CuAl2O4 (space group Fd-3m) by optB86b-vdW -> magnetic moment 0.14 μB per atom
SnHfCaBaO6 (space group I-4) by r²SCAN+D3(BJ)-ATM -> formation energy -3.07 eV per atom
InGaSbBi (11-20) surface (space group R3m), 4.5 Å film by PBEsol -> surface energy 0.33 J/m²
ordered In0.5Ga0.5S (space group R3m) by PET-OMAD-S+D3(BJ) (machine-learned potential) -> elastic constant C44 11.48 GPa, Poisson's ratio (Hill average) 0.295
BiSbSeTe2 (space group R3m), sheet, 1 layer by HSEsol (remark: doubtful) -> electron affinity 4.30 eV
Cd3SeTe2 (space group C2) by optB88-vdW -> density of states within about 0.4 eV of the Fermi level 0.088 states/eV per atom
TiHfCN (space group P4/mmm), neutral Hf vacancy, under -1% of biaxial strain in the (001) plane (on the ordered crystal's own axes), 32-atom cell by PBEsol -> density of states within about 0.4 eV of the Fermi level 0.212 states/eV per atom
AuI (space group P4_2/ncm), sheet, 3 layers by LDA -> electron affinity 3.63 eV
NbHfCN (space group R3m), W_Nb, 1 in 7 by SevenNet-l3i5 (machine-learned potential) -> substitution energy 1.90 eV
WNbS4, W_Nb[0] in a sheet, 36-atom cell by r2SCAN -> density of states within about 0.4 eV of the Fermi level 0.351 states/eV per atom
GaAgSSe (010) surface (space group Cc), 12.3 Å film by HSE06@PBE -> theoretical band gap 2.34 eV; vs experiment: GaAgSSe (alloy, I-42d): band gap 2.33 eV (nanostructure, UV-vis absorption edge extrapolation)
CdLiNaSiO4 (space group Pmm2) by MACE-MPA-0 (machine-learned potential) -> highest zone-centre vibration of the computed cell 772.2 cm⁻¹